crystal, symmetry, system, functional, calculated band-gap energy [eV], lab value
molybdenum(IV) telluride, -, two-dimensional crystal, r2SCAN, 1.18, -
I1 N1 Nb1, -, two-dimensional crystal, LDA, 0.00, -
BiSbSTe2, -, sheet, r2SCAN+D3(BJ), 1.38, -
Au2 Cs1 Rb1 Te2, "Pmm2, orthorhombic", "SL with (m, n) = (1, 1)", HSE06, 1.66, -
Bi1 Na2 S3 Sb1 Te1, "Cm, monoclinic", "SL with (m, n) = (1, 1)", HSE06, 1.40, -
Ga1 In1 S2, -, "two-dimensional crystal, parallel-stacked bilayer, S on top of Ga", PBE+D3(BJ), 1.44, -
Pt1 S1 Se1, -, "two-dimensional crystal, double layer, interlayer rotation 180°, Se–Se eclipsed across the interface", HSE06, 1.32, -
Se1 Te2 Y2, -, "two-dimensional crystal, 180°-twisted bilayer, Te-on-Y stacking", HSE06, 1.30, -
Al1 As2 In1, "Pmc21, orthorhombic", -, vdW-DF-C09, 0.85, -
Cu2TaNbO6, R-3, 1 + 1 superlattice, SCAN, 0.63, -
tin antimonide, "P6/mmm, hexagonal", "SL with (m, n) = (2, 2)", TPSS, 0.00, "SnSb (phase not stated): band gap 0 eV (a metal, no gap)"
F1 N1 Sr1 Zn1, "P4/nmm, tetragonal", -, HSE06@PBE, 2.25, -
ZrNbSi2, Immm, -, PBE, 0.00, -
Al2 Ga1 In1 N4, "P3m1, trigonal", "SL with (m, n) = (1, 1)", GW (G0W0@PBE), 2.45, -
I1 P1 Zn2, -, two-dimensional crystal, HSE06, 2.05, -
As1 Ga1 In1 P1, "Pmm2, orthorhombic", "SL with (m, n) = (1, 1)", mBJ, 1.04, -
Cd2 Hg1 S2 Se2 Zn1, "Pm, monoclinic", "SL with (m, n) = (1, 1)", r2SCAN, 0.54, -
Co1 Ir1, "R-3m, rhombohedral", "SL with (m, n) = (2, 2)", PBE, 0.00, -
Se1 Te1 W1, -, "two-dimensional crystal, parallel-stacked bilayer, Te on top of Se", HSE06@PBE, 1.33, -
CdSnNP, P3m1, -, PBE, 0.00, -
AlGa2P3, P3m1, -, r2SCAN+D3(BJ), 1.90, -
La1 O6 Sc2 Y1, "P-3m1, trigonal", "SL with (m, n) = (1, 1)", HSE06, 4.90, -
Al2Ga2P3As, Amm2, 1 + 1 superlattice, mBJ, 2.19, -
Al2SbAs, Pca21, 2 + 2 superlattice, HSE06, 1.91, -
tungsten(IV) telluride, -, two-dimensional crystal, LDA, 1.10, -
thorium nitride chloride, "P4/nmm, tetragonal", -, r2SCAN, 2.82, band gap 3.79 eV (UV-vis diffuse reflectance)
C2 Hf1 W2 Zr1, "P3m1, trigonal", "SL with (m, n) = (1, 1)", r2SCAN, 0.00, -
Sr2TiSnO6, R-3m, 2 + 2 superlattice, r2SCAN, 2.87, -
Al4 Co1 Cu2 Ni1, "P4/mmm, tetragonal", "SL with (m, n) = (2, 2)", PBE, 0.00, -
wurtzite zinc telluride, "P63mc, hexagonal", -, HSE06@PBE, 1.94, "ZnTe (P63mc): band gap 2.3 eV (nanostructure, micro-photoluminescence of single nanowires at room temperature)"
Cd2Hg2Zn2Se3S3, Pm, 1 + 1 superlattice, PBE0, 1.87, -
AlGaAs2, P3m1, 3 + 3 superlattice, PBE+D3, 1.03, -